First-principles data

Task: estimate the PBE+D3(BJ) result for tetragonal ordered InP$_{0.75}$Sb$_{0.25}$ [I$\bar{4}$2m, #121].
Answer: volume per atom 27.9 Å³/atom

Q: What does GGA-PBEsol give for Li4La4SiGe5 [Cm]?
A: The volume per atom is 20.8 Å³/atom.

Q: What does GGA-PBEsol give for HfSnS4 [Imma]?
A: The volume per atom is 22.8 Å³/atom.

Q: What does PET-MAD-S 1.6 (machine-learned potential) give for orthorhombic Cs2 Pt3 S4 [Fmmm, #69]?
A: The volume per atom is 27.6 Å³/atom.
In the lab, it shows a volume of 26.22 Å³/atom (diffraction).

Task: estimate the DFT-LDA result for orthorhombic NaBiS$_2$ (sodium bismuth disulfide) [Fdd2, #43] (remark: doubtful).
Answer: volume per atom 22.6 Å³/atom

Q: What does r2SCAN+D4 give for chalcopyrite AISe [I$\bar{4}$2d, #122]?
A: The volume per atom is 27.7 Å³/atom.
In experiments on AgInSe2 (I-42d), the volume is 27.00 Å³/atom (diffraction).

Q: What does r²SCAN give for orthorhombic ordered W$_{0.5}$Mo$_{0.5}$ [Imma, #74]?
A: The volume per atom is 15.8 Å³/atom.

Q: What does MACE-MPA-0+D3(BJ) (machine-learned potential) give for 1T-hafnium(IV) sulfide [P$\bar{3}$m1, #164]?
A: The volume per atom is 21.6 Å³/atom.

Task: estimate the MACE-MPA-0 (machine-learned potential) result for orthorhombic O9 Pb3 Sn2 Zr1 [Amm2, #38].
Answer: volume per atom 14.7 Å³/atom

Task: estimate the PET-OMAD-S (machine-learned potential) result for Rb2S3 [Cmc21].
Answer: volume per atom 29.2 Å³/atom
When Rb2S3 (Cmc21) is measured, the volume is 30.28 Å³/atom (diffraction).

Task: estimate the SevenNet-0 (machine-learned potential) result for orthorhombic C5 Hf2 Nb1 Ti2 [Imm2, #44].
Answer: volume per atom 11.4 Å³/atom

Q: What does MACE-MPA-0 (machine-learned potential) give for trigonal Pb6 S5 Se1 [P$\bar{3}$m1, #164]?
A: The volume per atom is 27.7 Å³/atom.

Task: estimate the GGA-PBE result for Ge2Sb2Se2Te3 [Cm].
Answer: volume per atom 30.8 Å³/atom

Q: What does MACE-MPA-0 (machine-learned potential) give for rhombohedral Ti$_2$C (dititanium carbide) [R$\bar{3}$m, #166]?
A: The volume per atom is 13.2 Å³/atom.

Q: What does PET-OMat-S (machine-learned potential) give for Ru3TiAl2 [P-3m1]?
A: The volume per atom is 13.9 Å³/atom.

Task: estimate the PET-OMat-S (machine-learned potential) result for AgBiSCl2 [Cmcm].
Answer: volume per atom 25.2 Å³/atom
Experiment gives it a volume of 24.02 Å³/atom (diffraction).

Q: What does GGA-PBE give for Hf4Ta3NbRe4 [P2/m]?
A: The volume per atom is 18.7 Å³/atom.

Task: estimate the rev-vdW-DF2 result for monoclinic ordered Sn$_{0.5}$Ge$_{0.5}$Se [P2$_1$/m, #11].
Answer: volume per atom 25.6 Å³/atom

Q: What does MACE-MPA-0+D3(BJ) (machine-learned potential) give for SnSSe [P-3m1]?
A: The volume per atom is 24.0 Å³/atom.

Task: estimate the PET-MAD-S 1.6 (machine-learned potential) result for A15 Nb$_3$Pb [Pm$\bar{3}$n, #223].
Answer: volume per atom 19.3 Å³/atom
As measured, it has a volume of 18.96 Å³/atom (diffraction).

Task: estimate the GGA-PBEsol result for wurtzite SiGe [P63mc].
Answer: volume per atom 21.4 Å³/atom

Q: What does GGA-PBEsol give for cubic Br3 Ga1 La3 [Pm$\bar{3}$m, #221]?
A: The volume per atom is 31.5 Å³/atom.
In experiments on it, the volume is 32.03 Å³/atom (diffraction).

Task: estimate the rigid-ion Morse (force field) result for rhombohedral Sc$_2$O$_3$ (scandium(III) oxide) [R3m, #160].
Answer: volume per atom 12.7 Å³/atom
When Sc2O3 (Ia-3) is measured, the volume is 11.92 Å³/atom (diffraction).

Task: estimate the PET-MAD-S 1.6 (machine-learned potential) result for trigonal Al1 As2 Ga2 Sb1 [P3m1, #156].
Answer: volume per atom 24.8 Å³/atom

Task: estimate the PBE+D3(BJ) result for Nb2W2Se7Te [Cm].
Answer: volume per atom 21.0 Å³/atom

Task: estimate the r²SCAN result for tetragonal Pb$_2$FeTaO$_6$ (lead ferrotantalate) [P4/mmm, #123] (remark: not the ground state; doubtful).
Answer: volume per atom 12.8 Å³/atom

Q: What does PBE+D3(BJ) give for orthorhombic ordered SnS$_{1.5}$Se$_{0.5}$ [Pmc2$_1$, #26]?
A: The volume per atom is 23.3 Å³/atom.

Q: What does GGA-PBE give for orthorhombic Pd1 Pt1 Si2 [Pmc2$_1$, #26]?
A: The volume per atom is 15.3 Å³/atom.

Q: What does r²SCAN give for monoclinic Cd4 Hg1 Se3 Te3 Zn1 [Cm, #8]?
A: The volume per atom is 31.0 Å³/atom.

Task: estimate the DFT-LDA result for monoclinic Bi1 In1 Sc2 Te6 [Pm, #6].
Answer: volume per atom 29.9 Å³/atom

Q: What does EAM (force field) give for orthorhombic Fe3 Ni2 Pt1 [Cmmm, #65]?
A: The volume per atom is 11.5 Å³/atom.

Q: What does GGA-PBEsol give for trigonal Co3 Ir1 Ru2 [P$\bar{3}$m1, #164]?
A: The volume per atom is 12.2 Å³/atom.